Simulation summary

HSE06 gives AlIrV6 [Pm-3] a density of states within about 0.2 eV of the Fermi level of 0.652 states/eV per atom, a shear modulus (Hill average) of 91.30 GPa, a Young's modulus (Hill average) of 241.6 GPa, an elastic constant C11 of 405.9 GPa, an elastic constant C12 of 138.4 GPa and an elastic constant C44 of 70.42 GPa.

HSE06 predicts that LaRu2Al2B [P4/mmm] has a formation energy of -0.79 eV/atom.

r2SCAN predicts that AlRu3Ta [Cmcm] has a density of 11.76 g/cm³, a mean distance to the nearest neighbour of 2.608 Å, a lattice constant a of 4.305 Å, a lattice constant b of 15.60 Å, a lattice constant c of 4.301 Å and a mean distance from the Al site to its 14 nearest neighbours of 2.823 Å.

PET-OMat-S (machine-learned potential) predicts that AgCu2Ir [P4/mmm] (at 2.5 GPa) has a lowest optical phonon at the zone centre (negative if imaginary) of 86.93 cm⁻¹.

r2SCAN+rVV10 gives AsPd5Zr [P4/mmm] a formation energy of -0.67 eV/atom.

PBEsol predicts that PV [I41md] has a lattice constant a of 3.136 Å, a lattice constant c of 10.46 Å, a density of 5.287 g/cm³ and a mean distance to the nearest neighbour of 2.360 Å. When PV (P63/mmc) is measured, the density is 5 g/cm³ (X-ray).

MACE-MPA-0+D3(BJ) (machine-learned potential) gives CsLaTe2 [R3m] (+2.4% uniaxial strain parallel to [11-20]) a volume of 43.1 Å³/atom.

HSE06 predicts that HfSnO4 [Cmmm] (at 2.5 GPa) has a volume of 12.1 Å³/atom.

LDA predicts that Mo2Se2Te4W [P-6m2] (under biaxial strain of -3% in the (0001) plane) has an energy relative to the unstrained cell of 26.59 meV/atom and a mean in-plane stress, positive in tension of -6.345 GPa.

WC gives AlCLi [F-43m] an electron effective mass of 0.27 m_e.

LDA gives GaSbSn [P-3m1] (+1.5% uniaxial strain parallel to [1-100]) a density of states within about 0.2 eV of the Fermi level of 0.028 states/eV per atom, an energy relative to the unstrained cell of 1.507 meV/atom and a uniaxial stress, positive in tension of 1.072 GPa.

PET-OMat-S (machine-learned potential) predicts that WPtAg [P4/nmm] (+2.4% biaxial strain in the (001) plane, other dimensions held) has an energy relative to the unstrained cell of 22.97 meV/atom and a mean in-plane stress, positive in tension of 8.792 GPa.

LDA gives CuNiV2 [P4/mmm] a formation energy of -0.05 eV/atom.

PBEsol predicts that Ba4CoFeO6 [C2/m] has a calculated band gap of 0.00 eV.

DD-RSH-CAM predicts that Ba4Ge3HfO12 [P4/mmm] has a calculated band gap of 4.57 eV.

LDA gives TiIn3 [I4/mmm] a volume of 19.7 Å³/atom.

LDA gives ordered Mo3Sn0.5Ge0.5 [Pm-3] a density of states within about 0.4 eV of the Fermi level of 0.518 states/eV per atom, a shear modulus (Hill average) of 121.2 GPa, a Young's modulus (Hill average) of 313.6 GPa, a highest zone-centre vibration of the computed cell of 258.7 cm⁻¹, an energy of mixing from Mo3Ge and Mo3Sn in the Pm-3n structure of 17.64 meV/atom and a Poisson's ratio (Hill average) of 0.294.

HSE12s predicts that Hf2Sn [I4/mcm] has a bulk modulus of 123 GPa.

HSE06 gives K2Rb2SSe [Pmn21] (under biaxial strain of +1% in the (010) plane) a calculated smallest direct gap of 3.040 eV.

M11 gives Mg3GeN3 [R-3] a calculated smallest direct gap of 7.303 eV.

PBEsol predicts that N2SrTi [R-3m] has a bulk modulus of 173 GPa.

r2SCAN+rVV10 predicts that gamma′-Co3Ta has a volume of 11.6 Å³/atom. Experimentally, it has a volume of 12.36 Å³/atom (diffraction).

PBE0+SOC gives Fr6H2Br3Cl [Cm] a volume of 45.6 Å³/atom.

PBEsol predicts that BiIrTe [Pca21] has a lowest optical phonon at the zone centre (negative if imaginary) of 72.95 cm⁻¹, a mean lattice thermal conductivity at 300 K of 11.90 W/(m K) and a mean lattice thermal conductivity at 300 K with a single isotope of each element of 12.02 W/(m K).